{"formula": "body-centered cubic molybdenum", "case": "+1.6% biaxial strain in the (110) plane", "xc": "HSE06", "DOS within ~0.2 eV of EF [states/eV per atom]": 0.448, "average vF [10⁵ m/s]": 9.451}
{"formula": "rhombohedral K5H4F", "sg": "R-3m", "xc": "AM05", "electron effective mass [mₑ]": 0.53}
{"formula": "La2Y2Ge2O", "sg": "I4/mmm", "xc": "r2SCAN", "remark": "doubtful: the average over energy may be far from the value at the Fermi level itself, and can even change the other way", "DOS within ~0.2 eV of EF [states/eV per atom]": 0.961}
{"formula": "hexagonal Ca2SrI6", "sg": "P-62m", "xc": "WC", "frequency of the lowest Γ-point optical mode (negative values denote imaginary frequencies) [cm-1]": -66.88}
{"formula": "monoclinic HfTi3Ru2Pt2Sb4", "sg": "C2", "xc": "PBEsol", "remark": "doubtful", "average electronic part of the relative permittivity": 19.09, "orientationally averaged refractive index in the long-wavelength limit": 4.370}
{"formula": "tetragonal CZGSe (Cu2ZnGeSe4)", "sg": "I-4", "xc": "r2SCAN", "electron effective mass [mₑ]": 0.06}
{"formula": "orthorhombic tungsten diphosphide (WP2)", "sg": "Cmc21", "case": "+1% biaxial strain in the (100) plane", "xc": "PBEsol", "cell volume per atom [Å³ per atom]": 15, "experimental value": "unstrained WP2 (Cmc21): volume 14.64 Å³/atom (diffraction)"}
{"formula": "orthorhombic CaLaPt", "sg": "Cmcm", "xc": "PBEsol", "cell volume per atom [Å³ per atom]": 30}
{"formula": "cubic aluminum monotelluride (AlTe)", "sg": "Fm-3m", "case": "on the lattice of GaTe", "xc": "rVV10", "DOS within ~0.2 eV of EF [states/eV per atom]": 0.492, "average vF [10⁵ m/s]": 9.010}
{"formula": "rhombohedral potassium niobium oxide", "sg": "R3m", "case": "-1% biaxial strain in the (11-20) plane", "xc": "PBEsol", "static k value": 65, "experimental value": "unstrained KNbO3 (Amm2): static permittivity 1000 (component relevant to r42)"}
{"formula": "trigonal LaMnSbO6", "sg": "P312", "case": "-3% biaxial strain in the (10-10) plane, other dimensions held", "xc": "LDA", "net magnetic moment μ [μB per atom]": 0.3}
{"formula": "tetragonal dipotassium tellurate (K2TeO4)", "sg": "I4/mmm", "xc": "SevenNet-l3i5 (machine-learned potential)", "B0 [GPa]": 54}
{"formula": "SrMgPt2Si2", "sg": "P-3m1", "xc": "PBEsol", "remark": "without LO-TO splitting", "top zone-centre optical mode [cm-1]": 342}
{"formula": "trigonal Ti5TaAl2C4", "sg": "P-3m1", "xc": "HSE06", "calculated electronic band gap [eV]": 0.0}
{"formula": "MgY2SnN4", "sg": "I-42m", "xc": "PBEsol", "remark": "without LO-TO splitting", "top zone-centre optical mode [cm-1]": 601}
{"formula": "BaZnOTe", "sg": "P63mc", "xc": "PBEsol+U", "directionally averaged hole effective mass (harmonic mean) [mₑ]": 0.346}
{"formula": "triclinic BaAg2GeSSe3", "sg": "P1", "case": "+1% uniaxial strain along [100]", "xc": "HSE06", "frequency of the lowest Γ-point optical mode (negative values denote imaginary frequencies) [cm-1]": 30.94}
{"formula": "monoclinic Cs2KRbO4Cl2", "sg": "Cm", "xc": "BEEF-vdW", "cell volume per atom [Å³ per atom]": 31}
{"formula": "tetragonal CaZnSSe", "sg": "P-4m2", "xc": "PBEsol", "remark": "doubtful", "directionally averaged hole effective mass (harmonic mean) [mₑ]": 1.294}
{"formula": "rhombohedral PbSn", "sg": "R-3m", "xc": "TASK", "DOS within ~0.2 eV of EF [states/eV per atom]": 0.129}
{"formula": "Cd3BeSeTe3", "sg": "Pmm2", "case": "on the lattice of Hg3BeSeTe3", "xc": "ωB97X", "calculated electronic band gap [eV]": 5.8}
{"formula": "ScIn2AlN4", "sg": "R-3m", "xc": "LDA", "directionally averaged hole effective mass (harmonic mean) [mₑ]": 0.575}
{"formula": "rhombohedral B2NP", "sg": "R3m", "case": "-0.75% biaxial strain in the (0001) plane", "xc": "GFN1-xTB (tight binding)", "calculated electronic band gap [eV]": 1.1}
{"formula": "tetragonal Cu2FeCl4", "sg": "I-42m", "xc": "PBEsol", "B0 [GPa]": 24}
{"formula": "alpha-diplatinum silicide", "case": "+1.2% biaxial strain in the (100) plane", "xc": "WC", "DOS within ~0.2 eV of EF [states/eV per atom]": 0.248, "average vF [10⁵ m/s]": 10.72}
{"formula": "monoclinic TaMnS4", "sg": "P2/m", "xc": "v2-sregTM", "net magnetic moment μ [μB per atom]": 0.6}
{"formula": "hexagonal HfGa2", "sg": "P6/mmm", "xc": "PBEsol", "calculated electronic band gap [eV]": 0.0}
{"formula": "Zn7S3Te4", "sg": "Imm2", "xc": "AM05", "calculated Eg^dir [eV]": 0.606}
{"formula": "orthorhombic YAg2Ga2", "sg": "Fmmm", "xc": "MACE-MPA-0 (machine-learned potential)", "highest Γ-point phonon frequency of the simulation cell [cm-1]": 218.5}
{"formula": "rhombohedral Pb3ZnSe2Te2", "sg": "R-3m", "xc": "HSE03", "calculated Eg^dir [eV]": 0.766, "directionally averaged hole effective mass (harmonic mean) [mₑ]": 0.183}
{"formula": "orthorhombic Ti2AuB2", "sg": "Cmmm", "xc": "HISS+SOC", "DOS within ~0.2 eV of EF [states/eV per atom]": 0.237}
{"formula": "orthorhombic indium tantalate (InTaO4)", "sg": "Cmmm", "xc": "DD-RSH-CAM", "calculated electronic band gap [eV]": 5.1}